First-principles data

tetragonal Al2Ga2PAs3 (P-4m2) by GW (G0W0 from PBE) => calculated minimum direct energy gap 1.862 eV
trigonal Hf2S3Se (P3m1) by HSE06 => calculated minimum direct energy gap 2.191 eV
HfO2 (P42/nmc) by PBEsol => calculated minimum direct energy gap 4.653 eV; vs experiment: HfO2 (monoclinic, P21/c): smallest direct gap = 5.61 eV (powder, 300 K, diffuse reflectance)
monoclinic GeSiO4 (C2), P = 12 GPa by PBE0@PBE => calculated minimum direct energy gap 7.061 eV
trigonal AlBN2 (P-3m1) by PBE+D4 => calculated minimum direct energy gap 2.020 eV
trigonal SiGe (P3m1) by PBEsol => calculated minimum direct energy gap 0.639 eV
ZrS2 (Pca21), at 7.5 GPa by HSE06@PBE => calculated minimum direct energy gap 2.168 eV
wurtzite gallium nitride (P63mc), +1% uniaxial strain parallel to [11-20] by HSE06@PBE => calculated minimum direct energy gap 2.859 eV; vs experiment: unstrained GaN (P63mc): band gap = 3.39 eV (bulk)
monoclinic Hf2In2O7 (C2/m), P = 6 GPa by rSCAN => calculated minimum direct energy gap 0.847 eV
tetragonal PbSnCs2Cl6 (P4/mmm), +2% (001) biaxial strain by HSE06 => calculated minimum direct energy gap 1.849 eV
monoclinic PbGeCO6 (P2), P = 7.5 GPa by PBE (remark: doubtful) => calculated minimum direct energy gap 0.892 eV
SnGeSeTe (Pm), +1.8% shear strain between [100] and [010] by HSE06@PBE => calculated minimum direct energy gap 0.982 eV
ScCuS2 (P3m1) by GW (G0W0 from PBEsol) => calculated minimum direct energy gap 2.528 eV; vs experiment: smallest direct gap = 2.3 eV (optical absorption)
monoclinic BiSbSeTe2 (Pm), under +4.5% shear between [010] and [100] by HSE06@PBE (remark: doubtful: the gap is so narrow that the bands may be crossed or inverted) => calculated minimum direct energy gap 0.028 eV
WGeSiO6 (P2), +2% biaxial strain in the (001) plane, other dimensions held by PBE => calculated minimum direct energy gap 0.885 eV
PtZrSe4, free-standing 2D crystal by HSE06 => calculated minimum direct energy gap 1.115 eV
Y3Sc2InN6 (P3m1) by GW (G0W0 from PBEsol) => calculated minimum direct energy gap 1.837 eV
beta-SrBr2 (Fm-3m) by PBEsol => calculated minimum direct energy gap 4.353 eV
monoclinic TaInCl8 (P2), lattice fixed to that of LuTaCl8 by HSE03 => calculated minimum direct energy gap 3.232 eV
monoclinic LaScSi2O7 (C2) by PBEsol => calculated minimum direct energy gap 4.919 eV
rock-salt lead telluride by HSE06 => calculated minimum direct energy gap 1.117 eV; vs experiment: smallest direct gap = 0.32 eV (rocksalt, 300 K, direct)
hexagonal diamond Si (P63/mmc) by GW (G0W0 from PBE) => calculated minimum direct energy gap 1.569 eV; vs experiment: Si (Fd-3m): smallest direct gap = 3.4 eV (300 K)
monoclinic Ti3Hf3N4O6 (Cm) by PBEsol => calculated minimum direct energy gap 2.061 eV
cubic Rb4SeS4 (P-43m), under +4.5% shear between [110] and [001] by HSE06@PBE => calculated minimum direct energy gap 1.866 eV